We ran HSE06 on BaYCuSe3 [No. 63] and found that its average volume per atom is 26 A^3/atom.

We ran HSE06 on NaBeP [P4/nmm] and found that its average volume per atom is 16 A^3/atom.

We ran MACE-MPA-0 (machine-learned potential) on ZrTi2Ni3Si3 [No. 156] (-1.5% biaxial strain in the (0001) plane) and found that its average volume per atom is 15 A^3/atom.

We ran HSE06 on MgCu2GeTeSe3 [No. 8] and found that its average volume per atom is 24 A^3/atom.

We ran TM on ScZrTi2Sb2 [No. 107] and found that its average volume per atom is 20 A^3/atom.

We ran r2SCAN on Nb2MoAl9 [No. 69] and found that its average volume per atom is 15 A^3/atom.

When InAuSb2 [No. 65] is calculated with PET-MAD-S 1.6 (machine-learned potential), the average volume per atom is 27 A^3/atom.

When SrGaAlS4 [No. 125] is calculated with r2SCAN, the average volume per atom is 24 A^3/atom.

We ran HISS on HfPtZn2 [Fm-3m] and found that its average volume per atom is 15 A^3/atom.

When MoGaSb [No. 107] is calculated with TM, the average volume per atom is 17 A^3/atom.

When Ge2N2O [No. 36] (+1.6% biaxial strain in the (001) plane) is calculated with r2SCAN, the average volume per atom is 14 A^3/atom. Experiment gives unstrained Ge2N2O (Cmc21) a volume of 13.68 Å³/atom (diffraction).

When In4As3Sb [No. 115] is calculated with GFN1-xTB (tight binding), the average volume per atom is 30 A^3/atom.

We ran PBEsol on CaSb2 [No. 11] and found that its average volume per atom is 27 A^3/atom.

We ran PET-MAD-S 1.6 (machine-learned potential) on GaAl4BAs6 [Cm] and found that its average volume per atom is 21 A^3/atom.

We ran PBEsol on cinnabar CdTe [P3121] (+1.2% biaxial strain in the (10-10) plane) and found that its average volume per atom is 31 A^3/atom. In experiments on unstrained CdTe (F-43m), the volume is 34.01 Å³/atom (diffraction).

When chalcopyrite ZnSiP2 [No. 122] is calculated with PBEsol, the average volume per atom is 19 A^3/atom.

We ran PET-OMAD-S (machine-learned potential) on TaNbMo6 [No. 38] and found that its average volume per atom is 16 A^3/atom.

When Sc2CSb [No. 194] is calculated with MACE-MPA-0 (machine-learned potential), the average volume per atom is 18 A^3/atom.

We ran TPSS on NiCu2Pt [No. 123] and found that its average volume per atom is 12 A^3/atom.

When ZnLaNi2As2 [No. 164] is calculated with HSE06, the average volume per atom is 17 A^3/atom.

When Ba2SrCaC4O12 [Pm] is calculated with r2SCAN+rVV10, the average volume per atom is 14 A^3/atom.

We ran r2SCAN-L on NiSiP [F-43m] and found that its average volume per atom is 14 A^3/atom.

We ran r2SCAN on TaNbCo4Al6 [No. 139] (+1% biaxial strain in the (100) plane) and found that its average volume per atom is 13 A^3/atom.

We ran r2SCAN on NbWMo4 [No. 35] and found that its average volume per atom is 16 A^3/atom.